Calculated properties

Zn4Au4La2MgLi (C2/m, no. 12)
functional: HSE06
atomic volume: 20 Å^3/atom

Ag3RhSc2Mg2 (I4/mmm, no. 139)
functional: r²SCAN+rVV10
atomic volume: 18 Å^3/atom

InRbS2 (R-3m, no. 166)
functional: SevenNet-l3i5 (machine-learned potential)
atomic volume: 26 Å^3/atom
lab value: InRbS2 (C2/c): volume 29.33 Å³/atom (diffraction)

Al2IrV (Fm-3m, no. 225)
functional: MACE-MPA-0 (machine-learned potential)
atomic volume: 14 Å^3/atom

ordered In0.5Al0.5Se0.375S0.625 (Pm, no. 6)
functional: rev-vdW-DF2
atomic volume: 25 Å^3/atom

SbAt3 (R-3, no. 148)
functional: PET-MAD-S 1.6+D3(BJ) (machine-learned potential)
atomic volume: 43 Å^3/atom

CoBaF6 (R-3m, no. 166)
functional: HSE06
atomic volume: 14 Å^3/atom

Y4Si5Ge (C2/m)
functional: PET-OMAD-S (machine-learned potential)
atomic volume: 20 Å^3/atom

Cd2Cu9Ca (P4/mbm, no. 127)
functional: PBEsol
atomic volume: 14 Å^3/atom

SnCuAu4Mg2 (R-3m, no. 166)
functional: PET-OMat-S (machine-learned potential)
atomic volume: 18 Å^3/atom

Mg4Ac4Ge4I3Br (Pm)
functional: rev-vdW-DF2
atomic volume: 33 Å^3/atom

K2NiF4-type CrSr2O4
functional: r2SCAN
atomic volume: 13 Å^3/atom
lab value: CrSr2O4 (Pna21): volume 14.80 Å³/atom (diffraction)

VS2N3Cl2 (P-1)
functional: rev-vdW-DF2
atomic volume: 18 Å^3/atom

ordered Mg0.4Cd0.1Hg0.5Te (C2, no. 5)
functional: PET-MAD-S 1.6 (machine-learned potential)
atomic volume: 35 Å^3/atom

Pt2Rh2TiScMg2 (P-42m, no. 111)
functional: PBEsol
atomic volume: 15 Å^3/atom

AlInGa4Te3S3 (Cm)
functional: r²SCAN+D3(BJ)
atomic volume: 26 Å^3/atom

Ni2SrGe2 (I4/mmm, no. 139)
functional: r²SCAN+rVV10
atomic volume: 18 Å^3/atom

NiCo3V2 (C2, no. 5)
functional: r2SCAN
remark: doubtful
atomic volume: 11 Å^3/atom

corundum-type Ga2O3
functional: r²SCAN+rVV10
atomic volume: 10 Å^3/atom
lab value: Ga2O3 (C2/m): volume 10.44 Å³/atom (273 K, diffraction)

MnRhSe4 (P2/m, no. 10)
functional: rev-vdW-DF2
atomic volume: 20 Å^3/atom

Bi4Sn3CdCu4 (P-43m, no. 215)
functional: MS-PBEl
atomic volume: 24 Å^3/atom

SrLi2O2 (P-3m1, no. 164)
functional: LDA
atomic volume: 12 Å^3/atom

SnCu2S2Se (Cmc21, no. 36)
functional: r2SCAN
atomic volume: 21 Å^3/atom

ordered Hf0.5Ti0.5Se2 (C2/m, no. 12)
functional: rev-vdW-DF2
atomic volume: 23 Å^3/atom

NiPtCo2 (I4/mmm, no. 139)
functional: PBEsol
atomic volume: 12 Å^3/atom

ZnPdSr2 (R3m, no. 160)
functional: r2SCAN
atomic volume: 33 Å^3/atom

GaRh2La2 (Cmce, no. 64)
functional: r2SCAN
atomic volume: 22 Å^3/atom

ordered Sr0.75Ca0.25PdP (Pmm2, no. 25)
functional: r2SCAN
atomic volume: 22 Å^3/atom

HfScN2 (P4/mmm, no. 123)
functional: PET-OMat-S (machine-learned potential)
atomic volume: 12 Å^3/atom

In2AuPt11Sc2 (I4/mmm, no. 139)
functional: PBEsol
atomic volume: 16 Å^3/atom

Pb6SeS5 (P-62m, no. 189)
functional: r2SCAN
atomic volume: 27 Å^3/atom

Al2Ca3Ge4 (C2/m, no. 12)
functional: PBEsol
atomic volume: 22 Å^3/atom